DFT results

1. FeSi-type AuBe: the RPA on formation and cohesion (on r2SCAN's orbitals) energy of formation from the elements within the RPA -0.11 eV atom⁻¹, atomisation energy per atom within the random phase approximation (RPA) 3.35 eV atom⁻¹
2. La$_2$NiIr$_2$ (Immm): the RPA on formation and cohesion (on r2SCAN's orbitals) energy of formation from the elements within the RPA -0.51 eV atom⁻¹
3. NiOsSb$_4$ (C2/m): the RPA on formation and cohesion (on r2SCAN's orbitals) energy of formation from the elements within the RPA -0.14 eV atom⁻¹, atomisation energy per atom within the random phase approximation (RPA) 4.11 eV atom⁻¹
4. LiCo2Ge (Fm-3m): the RPA on formation and cohesion (on r2SCAN's orbitals) (remark: from ferromagnetic hcp Co) energy of formation from the elements within the RPA -0.14 eV atom⁻¹
5. NbSn$_2$ (Fddd): the RPA on formation and cohesion (on r2SCAN's orbitals) (remark: from white Sn) energy of formation from the elements within the RPA -0.25 eV atom⁻¹
6. HfMoC$_2$ (R3m): the RPA on formation and cohesion (on r2SCAN's orbitals) energy of formation from the elements within the RPA -0.54 eV atom⁻¹, atomisation energy per atom within the random phase approximation (RPA) 7.26 eV atom⁻¹
7. lautite (CuAsS) (Pnma): the RPA on formation and cohesion (on r2SCAN's orbitals) (remark: from grey As) energy of formation from the elements within the RPA -0.24 eV atom⁻¹ [measured: formation enthalpy -64.11 kJ/mol (298 K, EMF with Cu+ solid electrolyte)]
8. orthorhombic perovskite gadolinium orthogallate: the RPA on formation and cohesion (on r2SCAN's orbitals) energy of formation from the elements within the RPA -2.98 eV atom⁻¹
9. rock-salt titanium mononitride: the RPA on formation and cohesion (on r2SCAN's orbitals) (remark: from hcp Ti) energy of formation from the elements within the RPA -1.76 eV atom⁻¹ [measured: formation enthalpy -80 kcal/mol (298 K)]
10. BaCu (P6$_3$/mmc): the RPA on formation and cohesion (on r2SCAN's orbitals) energy of formation from the elements within the RPA -0.06 eV atom⁻¹, atomisation energy per atom within the random phase approximation (RPA) 2.59 eV atom⁻¹
11. TaMn (Pm$\bar{3}$m): the RPA on formation and cohesion (on r2SCAN's orbitals) (remark: from α-Mn) energy of formation from the elements within the RPA -0.23 eV atom⁻¹
12. A15 Nb$_3$Bi: the RPA on formation and cohesion (on r2SCAN's orbitals) energy of formation from the elements within the RPA -0.10 eV atom⁻¹, atomisation energy per atom within the random phase approximation (RPA) 5.95 eV atom⁻¹
13. ScTaC$_2$ (R$\bar{3}$m): the RPA on formation and cohesion (on r2SCAN's orbitals) energy of formation from the elements within the RPA -0.83 eV atom⁻¹, atomisation energy per atom within the random phase approximation (RPA) 7.38 eV atom⁻¹
14. VNi$_6$Ge (P4/mmm): the RPA on formation and cohesion (on r2SCAN's orbitals) energy of formation from the elements within the RPA -0.22 eV atom⁻¹
15. Nb3C (Pmmn): the RPA on formation and cohesion (on r2SCAN's orbitals) energy of formation from the elements within the RPA -0.37 eV atom⁻¹, atomisation energy per atom within the random phase approximation (RPA) 7.36 eV atom⁻¹
16. SrHfSb$_2$ (R$\bar{3}$m): the RPA on formation and cohesion (on r2SCAN's orbitals) energy of formation from the elements within the RPA -0.86 eV atom⁻¹, atomisation energy per atom within the random phase approximation (RPA) 4.20 eV atom⁻¹